{"compound": "foordite Nb2SnO6(100)", "method": "r²SCAN+rVV10", "depth of the conduction band minimum below the vacuum level in semilocal DFT [eV]": 3.37, "ionisation energy I at the semilocal level [eV]": 5.25}
{"compound": "Na2ZrTe3 (sodium zirconium telluride)", "space_group": "C2/m", "system": "(10-1) facet", "method": "r²SCAN+rVV10", "depth of the conduction band minimum below the vacuum level in semilocal DFT [eV]": 3.94, "ionisation energy I at the semilocal level [eV]": 4.88}
{"compound": "wurtzite-stannite CdCu2GeS4(010)", "space_group": "Pmn21", "method": "DFT (r2SCAN)", "depth of the conduction band minimum below the vacuum level in semilocal DFT [eV]": 4.41, "ionisation energy I at the semilocal level [eV]": 5.22}
{"compound": "Ga2Cu2Te3Se(11-1)", "space_group": "C2", "method": "r²SCAN+rVV10", "depth of the conduction band minimum below the vacuum level in semilocal DFT [eV]": 4.15, "ionisation energy I at the semilocal level [eV]": 4.84}
{"compound": "K2GeSe3(101)", "space_group": "P-1", "method": "r²SCAN+rVV10", "depth of the conduction band minimum below the vacuum level in semilocal DFT [eV]": 2.86, "ionisation energy I at the semilocal level [eV]": 4.95}
{"compound": "orthorhombic LaScO3", "space_group": "Pnma", "system": "(100) surface", "method": "r²SCAN+rVV10", "depth of the conduction band minimum below the vacuum level in semilocal DFT [eV]": 1.77, "ionisation energy I at the semilocal level [eV]": 6.28}
{"compound": "Ag3ScCl6 (silver scandium chloride)", "space_group": "R-3", "system": "(0001) facet", "method": "r²SCAN+rVV10", "depth of the conduction band minimum below the vacuum level in semilocal DFT [eV]": 4.40, "ionisation energy I at the semilocal level [eV]": 7.46}
{"compound": "Cu3TaSe2S2", "space_group": "Cmm2", "system": "(110) surface", "method": "DFT (r2SCAN)", "depth of the conduction band minimum below the vacuum level in semilocal DFT [eV]": 2.77, "ionisation energy I at the semilocal level [eV]": 4.68}
{"compound": "C(011)", "space_group": "Immm", "method": "r²SCAN+rVV10", "depth of the conduction band minimum below the vacuum level in semilocal DFT [eV]": 4.45, "ionisation energy I at the semilocal level [eV]": 5.34, "expt.": "C (graphene): electron affinity = 4.71 eV (bilayer graphene, nominal value); C60 (fullerite, Fm-3m): ionisation energy = 6.2 eV (UPS)"}
{"compound": "ZrLaSbO6(11-22)", "space_group": "P312", "method": "r²SCAN+rVV10", "remark": "about 0.5 eV more on a face of like energy", "depth of the conduction band minimum below the vacuum level in semilocal DFT [eV]": 2.96, "ionisation energy I at the semilocal level [eV]": 6.91}
{"compound": "BeInAlTe4 (beryllium indium aluminum telluride)", "space_group": "I-4", "system": "(100) facet", "method": "r²SCAN+rVV10", "depth of the conduction band minimum below the vacuum level in semilocal DFT [eV]": 4.63, "ionisation energy I at the semilocal level [eV]": 5.98}
{"compound": "beta-GaO2H(010)", "method": "r²SCAN+rVV10", "depth of the conduction band minimum below the vacuum level in semilocal DFT [eV]": 1.44, "ionisation energy I at the semilocal level [eV]": 5.60}
{"compound": "ZnCu2SiTeSe3(221)", "space_group": "Cm", "method": "r²SCAN+rVV10", "remark": "a learned potential puts a cut that couldn't be used 0.08 J/m² lower", "depth of the conduction band minimum below the vacuum level in semilocal DFT [eV]": 4.34, "ionisation energy I at the semilocal level [eV]": 5.03}
{"compound": "Ge2As2Te5(0001)", "space_group": "P-3m1", "method": "r²SCAN+rVV10", "depth of the conduction band minimum below the vacuum level in semilocal DFT [eV]": 4.36, "ionisation energy I at the semilocal level [eV]": 4.58}
{"compound": "BiN9(010)", "space_group": "P-1", "method": "r²SCAN+rVV10", "depth of the conduction band minimum below the vacuum level in semilocal DFT [eV]": 4.59, "ionisation energy I at the semilocal level [eV]": 7.30}
{"compound": "clinopyroxene ScNaGe2O6(110)", "method": "r²SCAN+rVV10", "depth of the conduction band minimum below the vacuum level in semilocal DFT [eV]": 3.22, "ionisation energy I at the semilocal level [eV]": 7.63}
{"compound": "AuPO4", "space_group": "C2/c", "system": "(11-1) surface", "method": "r²SCAN+rVV10", "depth of the conduction band minimum below the vacuum level in semilocal DFT [eV]": 5.75, "ionisation energy I at the semilocal level [eV]": 8.07}
{"compound": "NiSb2O4", "space_group": "P42/mbc", "system": "(110) surface", "method": "r²SCAN+U+rVV10", "depth of the conduction band minimum below the vacuum level in semilocal DFT [eV]": 4.27, "ionisation energy I at the semilocal level [eV]": 6.59}
{"compound": "pseudowollastonite-type SrSiO3(10-1)", "method": "DFT (r2SCAN)", "depth of the conduction band minimum below the vacuum level in semilocal DFT [eV]": 1.88, "ionisation energy I at the semilocal level [eV]": 7.19}
{"compound": "AgZn2AlTe4 (silver zinc aluminum telluride)", "space_group": "I-42m", "system": "(110) facet", "method": "r²SCAN+rVV10", "depth of the conduction band minimum below the vacuum level in semilocal DFT [eV]": 3.78, "ionisation energy I at the semilocal level [eV]": 5.39}
{"compound": "Li2TiBr6 (lithium titanium bromide)", "space_group": "R-3", "system": "(0001) facet", "method": "r²SCAN+rVV10", "depth of the conduction band minimum below the vacuum level in semilocal DFT [eV]": 5.61, "ionisation energy I at the semilocal level [eV]": 7.33}
{"compound": "CaZn2N2", "space_group": "P-3m1", "system": "(0001) surface", "method": "r²SCAN+rVV10", "remark": "about 0.6 eV less on a face of like energy", "depth of the conduction band minimum below the vacuum level in semilocal DFT [eV]": 2.77, "ionisation energy I at the semilocal level [eV]": 4.03}
{"compound": "ordered Ga1.5Al0.5O3(12-32)", "space_group": "R-3", "method": "r²SCAN+rVV10", "depth of the conduction band minimum below the vacuum level in semilocal DFT [eV]": 3.48, "ionisation energy I at the semilocal level [eV]": 7.24}
{"compound": "M-YTaO4", "space_group": "C2/c", "system": "(010) surface", "method": "DFT (r2SCAN)", "depth of the conduction band minimum below the vacuum level in semilocal DFT [eV]": 3.22, "ionisation energy I at the semilocal level [eV]": 7.85}
{"compound": "SnSe", "space_group": "Pnma", "system": "(100) surface", "method": "r²SCAN+rVV10", "depth of the conduction band minimum below the vacuum level in semilocal DFT [eV]": 3.71, "ionisation energy I at the semilocal level [eV]": 4.33, "expt.": "electron affinity = 4.03 eV (orthorhombic (GeS-type, Pnma), (100) face, photoemission plus optical absorption), ionisation energy = 4.92 eV (orthorhombic (GeS-type, Pnma), (100) face, XPS secondary cut-off)"}
{"compound": "alpha-Al2SrO4(001)", "method": "r²SCAN+rVV10", "remark": "from the mean of two faces 1.4 eV apart; about 0.6 eV more on a face of like energy", "depth of the conduction band minimum below the vacuum level in semilocal DFT [eV]": 1.68, "ionisation energy I at the semilocal level [eV]": 6.58}
{"compound": "ScLiSi2O6(110)", "space_group": "C2/c", "method": "r²SCAN+rVV10", "depth of the conduction band minimum below the vacuum level in semilocal DFT [eV]": 2.26, "ionisation energy I at the semilocal level [eV]": 7.92}
{"compound": "Fe2TiO5", "space_group": "Cmcm", "system": "(011) surface", "method": "r²SCAN+U+rVV10", "depth of the conduction band minimum below the vacuum level in semilocal DFT [eV]": 3.90, "ionisation energy I at the semilocal level [eV]": 6.49}
{"compound": "CuEr3GeS7(10-10)", "space_group": "P63", "method": "r²SCAN+rVV10", "remark": "4f levels left out", "depth of the conduction band minimum below the vacuum level in semilocal DFT [eV]": 3.84, "ionisation energy I at the semilocal level [eV]": 5.87}
{"compound": "BiCrO3", "space_group": "Pnma", "system": "(100) surface", "method": "r²SCAN+rVV10", "remark": "about 0.7 eV less on a face of like energy", "depth of the conduction band minimum below the vacuum level in semilocal DFT [eV]": 2.86, "ionisation energy I at the semilocal level [eV]": 4.99}
{"compound": "ZnCN2(110)", "space_group": "I-42d", "method": "r²SCAN+rVV10", "depth of the conduction band minimum below the vacuum level in semilocal DFT [eV]": 3.10, "ionisation energy I at the semilocal level [eV]": 6.91}
{"compound": "LaYO4(11-1)", "space_group": "Cm", "method": "DFT (r2SCAN)", "depth of the conduction band minimum below the vacuum level in semilocal DFT [eV]": 1.26, "ionisation energy I at the semilocal level [eV]": 5.46}